[r²SCAN] Al8HfNi4 in No. 139: volume = 13.7 Å³/atom
[PBE] O2PtRb2 in No. 71: volume = 19.0 Å³/atom
[r²SCAN] Cl7RbY2 in No. 12, NSP calculation: density = 2.98 g/cm³, cohesive energy = 4.39 eV/atom
[the RPA on formation and cohesion (on PBEsol's orbitals)] ScCoC2 in P4/nmm: cohesive energy by the RPA = 5.81 eV per atom
[r2SCAN+U+rVV10] F4FeTl in No. 127: volume = 15.0 Å³/atom
[r2SCAN+rVV10] Al3BiSe5Y in No. 162: calculated band gap = 1.11 eV
[r²SCAN] F7LaNi in No. 4: density = 4.33 g/cm³, energy above competing phases = 7 meV/atom, cohesive energy = 4.56 eV/atom
[r²SCAN] V5Ge3 in I4/mcm: volume = 13.8 Å³/atom; vs measured: V5Ge3 (P63/mcm): volume 14.23 Å³/atom (diffraction)
[PBE] SmRu7 in Fm-3m: density = 11.69 g/cm³, energy above competing phases = 365 meV/atom, states at Fermi level = 1.32 per eV per atom
[r2SCAN+rVV10] Mn7Rb2Se8 in No. 5: volume = 28.6 Å³/atom
[HSE06] CsLuMo2O8 in No. 164: calculated band gap = 5.58 eV
[r²SCAN] BeSi3U4 in No. 59: formation energy = -0.28 eV/atom
[HSE06] Ge3Se2Te in No. 160: calculated band gap = 0.15 eV
[r²SCAN] Ba3Fe(CN)3 in P63/m: volume = 20.6 Å³/atom
[r2SCAN+rVV10] Sb2Se2Te in No. 6: net magnetic moment = 0.00 μB/atom
[HSE06] TlScP2S7 in C2: calculated band gap = 2.91 eV
[HSE06] SrCaSn in P-62m: calculated band gap = 0.31 eV
[HSE06] Na3VO4 in I-43m: calculated least direct gap = 5.19 eV
[HSE06] RbLaO2 in R-3m: volume = 19.7 Å³/atom; vs measured: volume 19.82 Å³/atom (diffraction)
[PBE] Br6LuRb3 in No. 167: formation energy = -1.84 eV/atom
[r²SCAN] Ba3NiO5 in No. 140: volume = 17.0 Å³/atom
[r²SCAN] Ba2O6PbW in No. 14: calculated least direct gap = 2.31 eV
[PBE] FeNiP in No. 189: net magnetic moment = 0.00 μB/atom
[r²SCAN] AuCsRb4Sn4 in No. 82: formation energy = -0.35 eV/atom
[r²SCAN] Ga3LuZr2 in No. 63: energy above competing phases = 14 meV/atom, cohesive energy = 4.74 eV/atom, states at Fermi level = 0.52 per eV per atom
[r2SCAN+rVV10] FeZrCl6 in P-31c: formation energy = -1.79 eV/atom
[r²SCAN] CrNiRh in No. 40: net magnetic moment = 0.00 μB/atom
[r²SCAN] Ba2RuZn3As4 in C2/m: volume = 22.6 Å³/atom
[PBE] INdO2Pb in No. 63: density = 7.11 g/cm³, energy above competing phases = 66 meV/atom
[r²SCAN] Re6S11Sr2 in No. 167: volume = 20.1 Å³/atom
[r2SCAN+rVV10] GeMnNi6Te in No. 63: calculated band gap = 0.00 eV
[r²SCAN] Cs3RhTl4 in No. 123: volume = 47.3 Å³/atom